Compound & Symmetry & System & lab value & Functional & Theoretical largest Eg near the Fermi energy [eV] & Theoretical E_gap (HOMO-LUMO) [eV] \\
\hline
Cu2HgSnS4 & Pmn2_1, orthorhombic & As on the S site (site 3 of 3), 12.5% As substitution & undoped Cu2HgSnS4 (I-42m): band gap 0.83 eV (powder, UV/Vis/NIR diffuse reflectance) & HSE & 0.465 & 0.000 \\
Fr2NiO2 & I4/mmm & F substituting for O, 1 in 10 & - & r²SCAN & 1.182 & 0.000 \\
ordered Cd0.5Zn0.5Te & P1, triclinic & - & - & GGA-PBEsol & 0.853 & 0.853 \\
ordered Hg0.5Zn0.5Te & P6_3mc, hexagonal & Al on the Zn site, 1/8 substitution & - & r²SCAN & 0.304 & 0.000 \\